r2SCAN predicts that Ba2Pd3P3 (space group Immm, No. 71) has a G-modulus of 40 GPa and a modulus of elasticity in tension of 105 GPa. r2SCAN predicts that UNiSb2 (space group P4/nmm, No. 129) has a mass density of 10.03 g/cm3, an energy relative to the most stable decomposition products of 30 meV/atom, a cohesive energy E_c of 4.34 eV/atom and a density of states at the Fermi level of 0.66 per eV per atom. r2SCAN gives SrRhPtSn2 (space group P4/nmm, No. 129) a magnetic moment per atom of 0.00 μ_B/atom. r2SCAN predicts that the (110) surface of LiCd2InSe4 (space group Pmn21) has an E_vac − E_VBM of 6.12 eV. HSE06 gives Li2ZnSiTe4 (space group I-42m, No. 121) a calculated band gap of 1.84 eV. r2SCAN+rVV10 gives SrIn2As2 (space group P63/mmc, No. 194) a ΔH_f of -0.80 eV/atom. r2SCAN+rVV10 predicts that Ag2BiCuSe4 (space group I-42m, No. 121) has a G-modulus of 8 GPa and a modulus of elasticity in tension of 22 GPa. r2SCAN predicts that β-iron disilicide has a V/N of 12.2 Å³ per atom. Experimentally, it has a volume of 12.54 Å³/atom (diffraction). r2SCAN+rVV10 predicts that HgCdTeSe (space group I212121, No. 24) has a V/N of 31.6 Å³ per atom. r2SCAN predicts that orthorhombic NdVO3 has a mass density of 6.83 g/cm3 and an energy relative to the most stable decomposition products of -93 meV/atom. Experimentally, it has a density of 6.868 g/cm³ (perovskite, from unit-cell volume). r2SCAN gives the (111) surface plane of Mo2Pd3 (space group C2/m, No. 12) (slab: large) a ΔE_O* (r2SCAN) of -1.257 eV, an E_ads of OOH (r2SCAN) of 2.55 eV and a r²SCAN adsorption energy difference ΔE_O − ΔE_OOH of -3.80 eV. HSE06 predicts that Cu8Os(BC2N2)(BC4N4)7(CN)N (space group P1, No. 1) has a calculated band gap of 1.55 eV. r2SCAN predicts that LiCuO (space group I4/mmm, No. 139) has a mass density of 4.25 g/cm3, an energy relative to the most stable decomposition products of -8 meV/atom and a cohesive energy E_c of 4.06 eV/atom. r2SCAN gives He at an interstitial site in Pt2Ge5 (space group C2/c, No. 15) an E_b of one added He atom of -1.48 eV, a relaxation volume Ω_rel of an interstitial helium atom of 7.8 Å3 and a M_tot(host cell + one He atom) − M_tot(host cell) of 0.00 μ_B. r2SCAN predicts that the (101) surface of RbVN2 (space group I-42d) has a surface energy σ of 1.21 J m-2. r2SCAN+D4 gives GeAs2Se4 (space group R-3m) a ΔH_f of -0.11 eV/atom. r2SCAN gives ZnZr4N3 (space group P63/mmc) a bulk modulus B of 180 GPa. the study of adsorption in HSE06 (starting from r2SCAN's structures) predicts that the (110) surface plane of clinopyroxene CaZnGe2O6 (space group C2/c, No. 15) (slab: large) has a HSE06 ΔE_ads(H) of 0.695 eV. r2SCAN+rVV10 gives BeHfTe (space group Cmcm) a lowest antisite pair formation energy of 4.54 eV. r2SCAN gives the (21-31) surface of IrB (space group P-6m2) a surface energy σ of 2.05 J m-2. r2SCAN+rVV10 predicts that Sc2Co3Si (space group P63/mmc, No. 194) has a ΔH_f of -0.52 eV/atom. r2SCAN gives Sr2La2O5 (space group Cmce, No. 64) an elongation of the equilibrium crystal habit of 1.02, a degree of flatness of the equilibrium particle shape of 1.053, a percentage of total facet area from the dominant form in the equilibrium morphology of 26 %, an average surface energy γ_avg of the Wulff particle of 0.99 J m-2, an energy of formation of a 5 nm nanocrystal of -3.184 eV/atom and a sphericity (Wulff construction) of 0.95. r2SCAN+rVV10 predicts that BaGe7P12 (space group R-3) has a mass density of 3.93 g/cm3, an energy relative to the most stable decomposition products of -32 meV/atom and a cohesive energy E_c of 3.89 eV/atom. HSE06 predicts that Cu3MgNi4V16O48 (space group C2) (remark: the magnetic order is undecided) has a magnetic moment per atom of 0.15 μ_B/atom.